KCuTe (space group Cmcm)
functional: DFT-LDA
remark: without LO-TO splitting
highest phonon wavenumber at q = 0 (without LO–TO splitting): 298 cm⁻¹

Sc2InC (space group R-3m)
functional: HSE06 hybrid DFT
remark: without LO-TO splitting
highest phonon wavenumber at q = 0 (without LO–TO splitting): 522 cm⁻¹

stannite ZnCu2GeS4
functional: r2SCAN meta-GGA
remark: without LO-TO splitting
highest phonon wavenumber at q = 0 (without LO–TO splitting): 372 cm⁻¹

W3Te4 (space group P63/m), on the lattice of Nb3Te4
functional: DFT (PBEsol)
remark: without LO-TO splitting
highest phonon wavenumber at q = 0 (without LO–TO splitting): 199 cm⁻¹

CuZnBi (space group F-43m)
functional: DFT-LDA
remark: without LO-TO splitting
highest phonon wavenumber at q = 0 (without LO–TO splitting): 161 cm⁻¹

ordered Sn0.125Ge0.625Si0.25 (space group Cmm2, #35), +4.5% biaxial strain in the (001) plane
functional: DFT-LDA
remark: without LO-TO splitting
highest phonon wavenumber at q = 0 (without LO–TO splitting): 361 cm⁻¹

Cd3HgS3Se (space group R3m, #160)
functional: HSE06 hybrid DFT
remark: without LO-TO splitting
highest phonon wavenumber at q = 0 (without LO–TO splitting): 292 cm⁻¹

PtTa (space group Pmma, #51), +2% uniaxial strain along [001], other dimensions held
functional: r2SCAN meta-GGA
remark: without LO-TO splitting
highest phonon wavenumber at q = 0 (without LO–TO splitting): 172 cm⁻¹

LaSe2 (space group Immm, #71)
functional: r2SCAN meta-GGA
remark: without LO-TO splitting
highest phonon wavenumber at q = 0 (without LO–TO splitting): 288 cm⁻¹

Al2CuAgTe4 (space group I-4, #82)
functional: r2SCAN meta-GGA
remark: without LO-TO splitting
highest phonon wavenumber at q = 0 (without LO–TO splitting): 320 cm⁻¹

α-Bi2Te3, at 6 GPa
functional: r²SCAN+D3(BJ)
remark: without LO-TO splitting
highest phonon wavenumber at q = 0 (without LO–TO splitting): 159 cm⁻¹
expt.: Bi2Te3 (R-3m) at ambient pressure: highest zone-centre phonon 137.6 cm⁻¹ (4 K, Raman scattering)

Cu2NiSnO4 (space group P2/m)
functional: PET-OMat-S (machine-learned potential)
remark: without LO-TO splitting
highest phonon wavenumber at q = 0 (without LO–TO splitting): 654 cm⁻¹

PdTa (space group P4/nmm, #129), +3% biaxial strain in the (001) plane
functional: DFT (PBEsol)
remark: without LO-TO splitting
highest phonon wavenumber at q = 0 (without LO–TO splitting): 182 cm⁻¹

Al3Ni8B (space group P422, #89)
functional: DFT (PBEsol)
remark: without LO-TO splitting
highest phonon wavenumber at q = 0 (without LO–TO splitting): 583 cm⁻¹

Cr2MnMo3V6 (space group Cmmm, #65), -1.2% uniaxial strain along [010]
functional: DFT (PBEsol)
remark: without LO-TO splitting
highest phonon wavenumber at q = 0 (without LO–TO splitting): 337 cm⁻¹

GaLuB2O6 (space group R-3, #148)
functional: r2SCAN meta-GGA
remark: without LO-TO splitting
highest phonon wavenumber at q = 0 (without LO–TO splitting): 1232 cm⁻¹